First-principles data

[PW91] Co3Ni3Pt2 (space group P-4m2), +2% (001) biaxial strain: average DOS within approximately ±0.2 eV of the Fermi level = 1.184 states/eV per atom, spin polarisation of the electronic states near the Fermi level = -68.79 %, largest single-site spin moment (m_max) = 1.828 μB
[optB86b-vdW] AgAu4InLa2 (space group R-3m): average DOS within approximately ±0.2 eV of the Fermi level = 0.522 states/eV per atom
[rVV10] BN2Sb (space group P-6m2): average DOS within approximately ±0.2 eV of the Fermi level = 0.420 states/eV per atom
[PBEsol] fcc Ca (space group Fm-3m), at 4 GPa: average DOS within approximately ±0.2 eV of the Fermi level = 1.077 states/eV per atom, mean Fermi speed = 2.912 10⁵ m/s, orientationally averaged unscreened plasma frequency = 2.254 eV, ⟨ρλ⟩ (orientational average) = 23.95 10⁻¹⁶ Ω m²
[LDA+U] double perovskite barium ferromolybdate, [111] axis strained uniaxially by +1.5%: average DOS within approximately ±0.2 eV of the Fermi level = 0.177 states/eV per atom, spin polarisation of the electronic states near the Fermi level = -98.65 %, largest single-site spin moment (m_max) = 3.961 μB [experimental value: Ba2FeMoO6 (Fm-3m): ordered moment = 4.1 μB (for Fe, give or take 0.1, at 10 K, by neutron diffraction, on a powder)]
[PBEsol] B2 silver monofluoride, +2% (001) biaxial strain (remark: doubtful): average DOS within approximately ±0.2 eV of the Fermi level = 0.146 states/eV per atom
[PBE] YB6 (space group Pm-3m): average DOS within approximately ±0.2 eV of the Fermi level = 0.126 states/eV per atom, G_H = 83.31 GPa, Hill-averaged Young's modulus = 215.4 GPa, single-crystal elastic constant C11 = 460.2 GPa, single-crystal elastic constant C12 = 29.33 GPa, single-crystal elastic constant C44 = 38.51 GPa [experimental value: Young's modulus = 383 GPa]
[LDA] PtReSe4 (space group P3m1), at 1.5 GPa: average DOS within approximately ±0.2 eV of the Fermi level = 0.636 states/eV per atom, spin polarisation of the electronic states near the Fermi level = 61.11 %, largest single-site spin moment (m_max) = 0.617 μB
[PBEsol] Ba2BiNbO6 (space group P4/mmm): average DOS within approximately ±0.2 eV of the Fermi level = 0.127 states/eV per atom, G_H = 61.59 GPa, Hill-averaged Young's modulus = 157.9 GPa, single-crystal elastic constant C11 = 251.7 GPa, single-crystal elastic constant C12 = 71.43 GPa, single-crystal elastic constant C13 = 51.27 GPa
[SCAN] CN3Ru2Ta2 (space group P3m1): average DOS within approximately ±0.2 eV of the Fermi level = 0.570 states/eV per atom
[WC] AgInSn2 (space group P-3m1): average DOS within approximately ±0.2 eV of the Fermi level = 0.402 states/eV per atom, mean Fermi speed = 8.985 10⁵ m/s
[PBEsol] CdO2SeV (space group P4/mmm): average DOS within approximately ±0.2 eV of the Fermi level = 0.374 states/eV per atom, spin polarisation of the electronic states near the Fermi level = 58.14 %, largest single-site spin moment (m_max) = 0.598 μB
[TPSS] B2 RhAl (space group Pm-3m): average DOS within approximately ±0.2 eV of the Fermi level = 0.260 states/eV per atom, orientationally averaged unscreened plasma frequency = 4.841 eV, ⟨ρλ⟩ (orientational average) = 17.39 10⁻¹⁶ Ω m²
[SCAN] BaGa8Sr (space group C2/m), [100] axis strained uniaxially by +2%: average DOS within approximately ±0.2 eV of the Fermi level = 0.236 states/eV per atom
[LDA] NiAuIn (space group P3m1): average DOS within approximately ±0.2 eV of the Fermi level = 0.489 states/eV per atom
[r2SCAN+rVV10] BrMoSb (space group P-6m2), at 3 GPa: average DOS within approximately ±0.2 eV of the Fermi level = 0.864 states/eV per atom
[LDA] S4SeZn5 (space group Immm) (remark: doubtful): average DOS within approximately ±0.2 eV of the Fermi level = 0.181 states/eV per atom
[rSCAN] CSi3 (space group P-4m2): average DOS within approximately ±0.2 eV of the Fermi level = 0.098 states/eV per atom
[PBEsol] A15 trivanadium silicide (space group Pm-3n), +0.5% (111) biaxial strain: average DOS within approximately ±0.2 eV of the Fermi level = 1.510 states/eV per atom, strain energy = 0.527 meV per atom, ⟨σ_∥⟩ (tension positive) = 1.376 GPa
[PBE] AlBi2In (space group R-3m), [0001] axis strained by +3%, remaining dimensions unchanged: average DOS within approximately ±0.2 eV of the Fermi level = 0.626 states/eV per atom, mean Fermi speed = 7.924 10⁵ m/s
[r2SCAN] Al2Ba3C2Hf3 (space group P-4m2): average DOS within approximately ±0.2 eV of the Fermi level = 0.468 states/eV per atom
[WC] AuPd (space group R-3m), (10-10)-plane biaxial strain: -1.5%, cell clamped out of plane: average DOS within approximately ±0.2 eV of the Fermi level = 0.641 states/eV per atom, mean Fermi speed = 5.189 10⁵ m/s
[PBEsol] Rb2Sn2O5 (space group P4/mmm), -2.4% uniaxial strain along [100]: average DOS within approximately ±0.2 eV of the Fermi level = 0.113 states/eV per atom, strain energy = 0.051 meV per atom, uniaxial stress σ (positive in tension) = -0.266 GPa
[PBE] C3Nb4Ta2 (space group Cm): average DOS within approximately ±0.2 eV of the Fermi level = 0.349 states/eV per atom
[PBEsol] AlNPTl (space group R3m): average DOS within approximately ±0.2 eV of the Fermi level = 0.376 states/eV per atom, mean Fermi speed = 5.728 10⁵ m/s
[PBEsol] Hf2IrSi4Ti (space group Pm), [010] axis strained by -2.25%, remaining dimensions unchanged: average DOS within approximately ±0.2 eV of the Fermi level = 0.417 states/eV per atom, strain energy = 6.979 meV per atom, uniaxial stress σ (positive in tension) = -6.547 GPa
[PBE] SnGe (space group F-43m), +0.5% uniaxial strain along [111]: average DOS within approximately ±0.2 eV of the Fermi level = 0.060 states/eV per atom, strain energy = 0.143 meV per atom, uniaxial stress σ (positive in tension) = 0.388 GPa
[PBE] CoPd (space group P-6m2), [0001] axis strained uniaxially by -1.5%: average DOS within approximately ±0.2 eV of the Fermi level = 1.052 states/eV per atom, mean Fermi speed = 3.254 10⁵ m/s, spin polarisation of the electronic states near the Fermi level = -74.76 %, largest single-site spin moment (m_max) = 2.041 μB, strain energy = 2.718 meV per atom, uniaxial stress σ (positive in tension) = -4.359 GPa [experimental value: unstrained CoPd (alloy, Fm-3m): ordered moment = 2 μB (for Co, neutron diffuse scattering)]
[r2SCAN] CaPd5 (space group P6/mmm), +1.6% (0001) biaxial strain: average DOS within approximately ±0.2 eV of the Fermi level = 0.840 states/eV per atom, strain energy = 5.426 meV per atom, ⟨σ_∥⟩ (tension positive) = 2.990 GPa
[LAK] tungsten semicarbide (space group P-3m1), fixed Ta2C cell: average DOS within approximately ±0.2 eV of the Fermi level = 0.515 states/eV per atom, mean Fermi speed = 6.566 10⁵ m/s
[WC] antiperovskite Cr3GaN: average DOS within approximately ±0.2 eV of the Fermi level = 0.985 states/eV per atom
[PBE] Au2NbZr (space group Amm2): average DOS within approximately ±0.2 eV of the Fermi level = 1.127 states/eV per atom, mean Fermi speed = 2.725 10⁵ m/s